First-principles data

alpha-SnO [P4/nmm], -3% uniaxial strain along [110] by optB88-vdW (remark: without LO-TO splitting) => highest Γ-point phonon frequency 477 cm^-1
CaMgY4O8 [Amm2] by r2SCAN => volume 13.7 Å3/atom
SnGeSi [P3m1, no. 156], (0001) biaxial strain, ε = -2% by PBEsol => density of states within about 0.2 eV of the Fermi energy 0.076 states/eV per atom, energy difference ΔE with respect to the unstrained lattice 9.453 meV/atom, ⟨σ_∥⟩ (tension positive) -2.992 GPa
HfZrSi [Ima2, no. 46] by mBEEF => density of states within about 0.4 eV of the Fermi energy 0.461 states/eV per atom, enthalpy of mixing ΔH_mix from the I4/mcm end members Hf₂Si and Zr₂Si 4.451 meV/atom
RbAgS [P6₃/mmc, no. 194] by GW (G0W0 from HSE06) => calculated minimum direct band gap 1.587 eV
Sc₃Al₂N₅ [R-3m, no. 166], +3% biaxial strain in (0001), no Poisson relaxation by r2SCAN (remark: without LO-TO splitting) => highest Γ-point phonon frequency 708 cm^-1
ZrNbMo [Imma, no. 74] by OFR2 (remark: doubtful: it includes the strain energy of another functional's geometry) => formation enthalpy -0.08 eV/atom
chalcopyrite MgSiP₂, +1% axial strain in the [110] direction by r2SCAN+D3(BJ) => average high-frequency dielectric constant 7.730, static refractive index n(0) averaged over directions 2.780; vs expt.: unstrained MgSiP2 (I-42d): electronic permittivity = 7.622 (single crystal, along c, ellipsometry)
orthorhombic GeS, under +3% shear between [010] and [100] by rVV10 (remark: without LO-TO splitting) => highest Γ-point phonon frequency 308 cm^-1
In₆PSb₅ [C222, no. 21] by GAM => volume 36.2 Å3/atom
Cd₂Hg₃Te₅ [R3m, no. 160] by N12 => formation enthalpy -0.24 eV/atom
Al₂TeSe [C2, no. 5] by r2SCAN+rVV10 => density of states within about 0.4 eV of the Fermi energy 0.372 states/eV per atom
Ga₄GeSb₂Te [I-42m, no. 121] by HSE06 => effective mass of electrons 0.04 m_0
CsGaAsH [P3m1, no. 156] by PET-MAD-S 1.6 (machine-learned potential) => volume 24.4 Å3/atom
BaCaIrAgN [Imma, no. 74], (001) biaxial strain, ε = -0.5% by PBEsol (remark: without LO-TO splitting) => highest Γ-point phonon frequency 906 cm^-1
ZrS [P4/nmm, no. 129], (001) biaxial strain, ε = +1% by HSE03 (remark: doubtful) => average v_F 5.398 10⁵ m/s